DFT results

RbCrSe2 [P-3m1]
functional: r2SCAN meta-GGA
volume: 25.0 Å³ per atom

GaNi$_2$V [P4/mmm, no. 123]
functional: r2SCAN meta-GGA
volume: 11.8 Å³ per atom
experimental value: GaNi2V (Fm-3m): volume = 12.23 Å³/atom (diffraction)

Au$_3$CuIn$_2$Ir$_2$Sc$_8$ [Pm, no. 6]
functional: r2SCAN meta-GGA
volume: 19.1 Å³ per atom

ScZrSi [P4/nmm]
functional: DFT (PBEsol)
volume: 19.8 Å³ per atom

TiVO4 [Pmc21]
functional: DFT (PBEsol)
volume: 15.9 Å³ per atom

AlIn$_2$Sc$_5$ [I4/mmm, no. 139]
functional: DFT (PBEsol)
volume: 21.4 Å³ per atom

IrSbAs [P21/c]
functional: DFT (PBEsol)
volume: 19.6 Å³ per atom

Hg2Zn3Cd5S4Se6 [Cm]
functional: r2SCAN meta-GGA
volume: 25.7 Å³ per atom

Ba4Mg4Bi2SbAsH4 [Pm]
functional: rSCAN
volume: 25.6 Å³ per atom

AlIn2GaP3Sb [Pm]
functional: vdW-DF3-opt1
volume: 25.0 Å³ per atom

NbO$_4$V [C2/c, no. 15]
functional: r2SCAN+D3(BJ)-ATM
volume: 10.0 Å³ per atom

GeHfSiTa$_2$ [Pmc2$_1$, no. 26]
functional: HSE06 hybrid DFT
volume: 16.6 Å³ per atom